Calculated properties

Within optB86b-vdW+U, NaCoO₂ [Pmmn, #59] is found to have a largest spin moment on one atom of 3.198 μB.
TiCoAl₂ [Fm3̄m, #225] (on the lattice of FeCoAl2) was studied in GGA-PBE, where its largest spin moment on one atom equals 0.619 μB.
CrBr3 [R-3] was studied in optB86b-vdW, where its largest spin moment on one atom equals 2.994 μB. As measured, CrBr3 (R-3) has an ordered moment of 2.83 μB (rhombohedral BiI3 type, for Cr, polarized neutron diffraction).
Within WC, Li₂MnV₃O₈ [R3m, #160] is found to have a largest spin moment on one atom of 3.640 μB.
Mn₇Ni₆Ga₁₃ [R3̄m, #166] was studied in GGA-PBE, where its largest spin moment on one atom equals 2.790 μB.
MnTe [R3̄m, #166] was studied in r²SCAN, where its largest spin moment on one atom equals 4.238 μB. Experimentally, MnTe (NiAs type, P63/mmc) has an ordered moment of 5 μB (for Mn).
Eu₂Ge₅N₈ [Pmn2₁, #31] was studied in PBE+U, where its largest spin moment on one atom equals 6.740 μB.
Within GGA-PBE, TiVO4 [P21/m] (-3% biaxial strain in the (100) plane) is found to have a largest spin moment on one atom of 0.934 μB.
Li₂NiZrO₄ [C2/m, #12] was studied in r²SCAN, where its largest spin moment on one atom equals 1.608 μB.
Within HSE, Li4MnCo3O8 [P2/m] is found to have a largest spin moment on one atom of 2.705 μB.
Within HSE, Ba₂FeVO₆ [Pmm2, #25] is found to have a largest spin moment on one atom of 3.901 μB.
MnP-type FeAs [Pnma, #62] was studied in GGA-PBE, where its largest spin moment on one atom equals 1.151 μB. Measurements on it find an ordered moment of 0.51 μB (MnP type, for Fe, double helix).